{"compound": "Er3Ag2Ga9", "space_group": "Immm, #71", "method": "r²SCAN", "volume per atom [Å³ per atom]": 18}
{"compound": "HgNiO2", "space_group": "R-3m, #166", "method": "r²SCAN", "volume per atom [Å³ per atom]": 13}
{"compound": "RbHI2", "space_group": "I4/mcm, #140", "method": "r²SCAN", "volume per atom [Å³ per atom]": 38}
{"compound": "dysprosium gallium garnet (Dy3Ga5O12)", "method": "HSE", "volume per atom [Å³ per atom]": 12, "lab value": "volume = 11.65 Å³/atom (300 K, diffraction)"}
{"compound": "Cr3Si-type Ti3Pt", "method": "r2SCAN+rVV10", "volume per atom [Å³ per atom]": 16, "lab value": "volume = 15.91 Å³/atom (diffraction)"}
{"compound": "CuInSnS4", "space_group": "Imma", "method": "r²SCAN", "volume per atom [Å³ per atom]": 21}
{"compound": "γ-calcium orthogermanate", "method": "r2SCAN+rVV10", "volume per atom [Å³ per atom]": 14, "lab value": "volume = 14.46 Å³/atom (295 K, diffraction)"}
{"compound": "half-Heusler ScPtSb", "method": "r²SCAN", "volume per atom [Å³ per atom]": 21}
{"compound": "CaCu5Ga7", "space_group": "Imm2, #44", "method": "r²SCAN", "volume per atom [Å³ per atom]": 15}
{"compound": "BaSnS2", "space_group": "P21/c", "method": "r2SCAN+rVV10", "volume per atom [Å³ per atom]": 29, "lab value": "volume = 28.57 Å³/atom (diffraction)"}
{"compound": "TiGeTe4", "space_group": "Cmc2_1, #36", "method": "HSE06+D3", "volume per atom [Å³ per atom]": 26}
{"compound": "Hf3SnO8", "space_group": "P2", "method": "r²SCAN", "volume per atom [Å³ per atom]": 12}
{"compound": "Zn3Mo2O9", "space_group": "P2_1/m, #11", "method": "HSEsol", "volume per atom [Å³ per atom]": 15, "lab value": "volume = 14.68 Å³/atom (diffraction)"}
{"compound": "LaInO3", "space_group": "P63cm", "method": "r²SCAN", "volume per atom [Å³ per atom]": 16, "lab value": "LaInO3 (Pnma): volume = 13.97 Å³/atom (295 K, diffraction)"}
{"compound": "Ta2GaSb3", "space_group": "P-4m2, #115", "method": "r²SCAN", "volume per atom [Å³ per atom]": 20}
{"compound": "La3AlTe6", "space_group": "Cmc2_1, #36", "method": "r²SCAN", "volume per atom [Å³ per atom]": 37}
{"compound": "Na2SiS3", "space_group": "Cmc2_1, #36", "method": "r2SCAN+rVV10", "volume per atom [Å³ per atom]": 23}
{"compound": "Zr3Al2N", "space_group": "P4132", "system": "no spin", "method": "r²SCAN", "volume per atom [Å³ per atom]": 17}
{"compound": "Zr4TcZn3", "space_group": "P4/mmm, #123", "method": "r²SCAN", "volume per atom [Å³ per atom]": 18}
{"compound": "PbSnO4", "space_group": "I-4", "method": "r²SCAN", "volume per atom [Å³ per atom]": 21}
{"compound": "Li3Sn4Se8", "space_group": "R-3m, #166", "method": "r2SCAN+rVV10", "volume per atom [Å³ per atom]": 23}
{"compound": "HgCd4Te5", "space_group": "R3m", "method": "r2SCAN+rVV10", "volume per atom [Å³ per atom]": 35}
{"compound": "Tb3Tm", "space_group": "I4/mmm, #139", "method": "r²SCAN", "volume per atom [Å³ per atom]": 32}
{"compound": "Ca3Pt4Al7", "space_group": "C2/m, #12", "method": "r²SCAN", "volume per atom [Å³ per atom]": 18}
{"compound": "CuAlSiSe4", "space_group": "I-4", "method": "r²SCAN", "volume per atom [Å³ per atom]": 23}
{"compound": "Ba2Hf7O16", "space_group": "R-3", "method": "PBE0", "volume per atom [Å³ per atom]": 13}
{"compound": "CuIn3Se5", "space_group": "P1, #1", "method": "r²SCAN", "volume per atom [Å³ per atom]": 27}
{"compound": "Pb3GeS4", "space_group": "Pmn2_1, #31", "method": "r2SCAN+rVV10", "volume per atom [Å³ per atom]": 25}
{"compound": "Sr5Bi3", "space_group": "P6_3/mcm, #193", "method": "r2SCAN+rVV10", "volume per atom [Å³ per atom]": 38}
{"compound": "KTiNbO5", "space_group": "Pnma", "method": "r2SCAN+rVV10", "volume per atom [Å³ per atom]": 14}
{"compound": "TiGeO4", "space_group": "Cmmm, #65", "method": "r2SCAN+rVV10", "volume per atom [Å³ per atom]": 10}
{"compound": "Ba2Ca2Sb2S", "space_group": "I4/mmm, #139", "method": "HSE", "volume per atom [Å³ per atom]": 35}